{"formula": "cubic Al1 C1 Hf3", "sg": "Pm-3m", "case": "lattice fixed to that of Ti3AlC", "xc": "LDA", "density of states within about 0.2 eV of the Fermi level [states/eV per atom]": 0.323}
{"formula": "fcc copper", "xc": "r2SCAN+rVV10", "density of states within about 0.2 eV of the Fermi level [states/eV per atom]": 0.284, "mean Fermi velocity [10⁵ m/s]": 11.41, "shear modulus (Hill average) [GPa]": 60.63, "Young's modulus (Hill average) [GPa]": 162.8, "elastic constant C11 [GPa]": 211.8, "elastic constant C12 [GPa]": 152.2, "observed": "shear modulus 48 GPa (bulk), Young's modulus 120 GPa (fcc), C11 168.3 GPa (single crystal, 298 K), C12 121.4 GPa (cubic, single crystal, 298 K)"}
{"formula": "tetragonal Cd1 Cu2 O4 W1", "sg": "I4mm", "xc": "SevenNet-0 (machine-learned potential)", "volume [Å³/atom]": 17.5}
{"formula": "BaTiO3", "sg": "Amm2", "case": "+4.5% uniaxial strain along [100]", "xc": "rigid-ion Morse (force field)", "remark": "doubtful", "energy relative to the unstrained cell [meV/atom]": 9.448, "uniaxial stress, positive in tension [GPa]": 5.050}
{"formula": "rhombohedral C3 In4", "sg": "R-3m", "xc": "AM05", "volume [Å³/atom]": 17.0}
{"formula": "GST-124", "case": "sheet", "xc": "LDA", "computed smallest direct gap [eV]": 0.547}
{"formula": "wurtzite gallium(III) nitride", "case": "ε_biax = +3% in the (0001) plane", "xc": "GGA-PBEsol", "lowest optical phonon at the zone centre (negative if imaginary) [cm⁻¹]": 139.6, "mean electronic relative permittivity": 6.138, "long-wavelength refractive index (mean over directions)": 2.478, "observed": "unstrained GaN (P63mc): refractive index 2.33; unstrained GaN (wurtzite, P63mc): electronic permittivity 5.4"}
{"formula": "orthorhombic Cd2 Mg1 S2 Se1", "sg": "Imm2", "xc": "GGA-PBEsol", "electron effective mass [m_e]": 0.15}
{"formula": "Zr5CAs4", "sg": "R-3m", "case": "at 6 GPa", "xc": "r²SCAN", "density of states within about 0.2 eV of the Fermi level [states/eV per atom]": 0.392}
{"formula": "orthorhombic Fe1 Pd2 Pt3", "sg": "Pmmm", "case": "lattice fixed to that of FePt3Ni2", "xc": "WC", "largest spin moment on one atom [μB]": 2.986}
{"formula": "tetragonal Al1 Fe1 La2 O6", "sg": "P4/mmm", "xc": "r²SCAN", "density of states within about 0.2 eV of the Fermi level [states/eV per atom]": 0.233, "spin polarisation near the Fermi level [%]": -52.41}
{"formula": "trigonal Au1 Cd1 Sn2", "sg": "P-3m1", "xc": "PBE+D3", "density of states within about 0.2 eV of the Fermi level [states/eV per atom]": 0.372}
{"formula": "tetragonal hafnium zirconate", "sg": "P-4m2", "xc": "GW (G₀W₀@PBE)", "computed band gap [eV]": 5.92}
{"formula": "trigonal C2 Nb6 O5 W1", "sg": "P3m1", "xc": "GGA-PBEsol", "formation energy [eV/atom]": -1.24}
{"formula": "full-Heusler MnCo2Ge", "xc": "RPBE", "density of states within about 0.2 eV of the Fermi level [states/eV per atom]": 0.349, "mean Fermi velocity [10⁵ m/s]": 4.800, "spin polarisation near the Fermi level [%]": 93.75, "largest spin moment on one atom [μB]": 3.018, "observed": "ordered moment 3.25 μB (for Mn, XMCD)"}
{"formula": "orthorhombic O8 Ta3 W1", "sg": "Pmmm", "case": "uniaxial strain ε = +1.6% along [100]", "xc": "GGA-PBEsol", "density of states within about 0.4 eV of the Fermi level [states/eV per atom]": 0.466}
{"formula": "tetragonal manganese nickel nitride", "sg": "P4/mmm", "case": "uniaxial strain ε = +1% along [110]", "xc": "r²SCAN", "density of states within about 0.2 eV of the Fermi level [states/eV per atom]": 0.746, "spin polarisation near the Fermi level [%]": -6.04, "largest spin moment on one atom [μB]": 3.784}
{"formula": "hexagonal As1 Mn3 Ni3 P2", "sg": "P-6", "case": "ε_biax = -2.4% in the (0001) plane", "xc": "rev-vdW-DF2", "density of states within about 0.2 eV of the Fermi level [states/eV per atom]": 0.561, "spin polarisation near the Fermi level [%]": -55.70, "largest spin moment on one atom [μB]": 2.223}
{"formula": "orthorhombic Bi1 Ga1 Ni3 Zn3", "sg": "Amm2", "xc": "GGA-PBEsol", "volume [Å³/atom]": 14.5}
{"formula": "trigonal Ag1 Cl2 Cu1", "sg": "P3m1", "case": "ε_biax = +1.2% in the (0001) plane", "xc": "GFN1-xTB (tight binding)", "energy relative to the unstrained cell [meV/atom]": 1.052, "mean in-plane stress, positive in tension [GPa]": 0.599}
{"formula": "orthorhombic Hf1 O8 Zr3", "sg": "C222", "case": "ε_biax = +2.25% in the (001) plane, all other strains zero", "xc": "r²SCAN", "remark": "doubtful", "hole mass (harmonic mean over directions) [m_e]": 1.290}
{"formula": "hexagonal Ag1 Al1", "sg": "P-6m2", "case": "ε_biax = +2.4% in the (0001) plane, all other strains zero", "xc": "PET-MAD-S 1.6 (machine-learned potential)", "remark": "without LO-TO splitting", "highest zone-center phonon [cm-1]": 219}
{"formula": "tetragonal Ba1 S1 Sb2 Ti2", "sg": "P4/mmm", "case": "uniaxial strain ε = +1.6% along [001]", "xc": "LDA", "magnetic moment [μB/atom]": 0.00}
{"formula": "monoclinic O4 Si1 Sn1", "sg": "C2/m", "xc": "PW91", "remark": "doubtful: it includes the strain energy of another functional's geometry", "formation energy [eV/atom]": -2.09}